DFT results

- FeLaSi [P4/nmm, #129], -1.5% uniaxial strain along [001]: SevenNet-0 (machine-learned potential) lowest optical phonon frequency at Γ (imaginary shown as negative) 71.79 cm⁻¹
- BaHfO₆SrZr [Pmmm, #47]: PBEsol (remark: doubtful) mh* (harmonic average over directions) 1.196 m0
- GeHfSi₃Ti [C2, #5]: PET-OMat-S (machine-learned potential) lowest optical phonon frequency at Γ (imaginary shown as negative) 127.1 cm⁻¹
- C₅NTi₆ [C2/m, #12]: PET-OMat-S (machine-learned potential) enthalpy of formation -1.05 eV per atom
- ordered Zr₀.₂₅Ti₀.₇₅O₂ [C2/m, #12], -1% biaxial strain in the (001) plane: LDA elastic strain energy 2.112 meV/atom, average in-plane normal stress (+ tensile, − compressive) -3.119 GPa
- Li2TiGeO5 [P4/nmm], at 10 GPa: PBEsol volume strain εV -8.424 %
- InLi₂O₄Sc [I4̄m2, #119]: GW (G₀W₀@PBE) calculated smallest direct gap 4.954 eV
- O₇Os₂Sc₂ [Fd3̄m, #227]: SevenNet-0 (machine-learned potential) lowest optical phonon frequency at Γ (imaginary shown as negative) 84.10 cm⁻¹
- ScY2AlO6 [R3]: PBE calculated band-gap energy 4.58 eV
- O₅Ta₂ [Cmmm, #65], +4.5% uniaxial strain along [100]: PBEsol average volume per atom 14.1 Å³/atom; vs expt.: unstrained O5Ta2 (Pmmm): volume 12.73 Å³/atom (diffraction)
- ScAlN2 [C2/m], -3% uniaxial strain along [001]: PBEsol a 10.08 Å, cell parameter along the b axis 3.046 Å, unit-cell edge length c 5.101 Å, D_calc 4.301 g/cm³, mean nearest-neighbour distance 2.074 Å, minimum first-shell coordination distance d_min of N 2.049 Å
- As₃Ga₂In₄P₃ [Cm, #8]: r2SCAN enthalpy of formation -0.40 eV per atom
- Ag3I2Br [P-6m2]: PBE (remark: without LO-TO splitting) maximum zone-center phonon frequency (no LO-TO splitting) 105 cm⁻¹
- ordered MgS₀.₆Se₀.₄ [R3m, #160]: PET-MAD-S 1.6+D3(BJ) (machine-learned potential) Hill shear modulus 18.48 GPa, Young's modulus (Voigt–Reuss–Hill average) 49.83 GPa, C11 82.32 GPa, C12 45.01 GPa, C13 37.14 GPa, C33 88.66 GPa
- ordered PbSi₀.₅Ge₁.₅ [P3m1, #156]: r2SCAN average volume per atom 28.3 Å³/atom
- Fe₆GaGe₅Lu [P6̄m2, #187]: PBE enthalpy of formation -0.30 eV per atom
- AlAsInN [Pmm2, #25]: LAK calculated band-gap energy 0.00 eV
- GaIn₂N₃ [P3m1, #156]: r2SCAN C33 307.1 GPa, C44 54.48 GPa, Voigt-Reuss-Hill Poisson ratio ν_VRH 0.313, empirical Vickers hardness estimate 9.804 GPa, speed of sound (longitudinal, polycrystalline) 5.994 km s⁻¹, aggregate shear-wave velocity VS 3.127 km s⁻¹
- Co₃FeMnPd₃ [P2/m, #10], +4.5% biaxial strain in the (010) plane: AM05 magnetic moment per atom 1.59 μB per atom
- IrTa₂ [I4/mcm, #140]: PBE (remark: without LO-TO splitting) maximum zone-center phonon frequency (no LO-TO splitting) 254 cm⁻¹
- 2H-Se₂W, -4.5% uniaxial strain along [0001], other dimensions held: LDA elastic strain energy 9.266 meV/atom, σ_uniaxial (tensile > 0) -3.895 GPa
- ordered Sc₀.₂₅In₀.₇₅N [Pm3̄m, #221], +2.4% uniaxial strain along [111]: PBE (remark: without LO-TO splitting) maximum zone-center phonon frequency (no LO-TO splitting) 460 cm⁻¹
- MnVAs2Br2 [Pm]: PBEsol magnetic moment per atom 0.66 μB per atom
- IrLi₂O₆W [R3̄, #148]: PET-OMat-S (machine-learned potential) average volume per atom 10.4 Å³/atom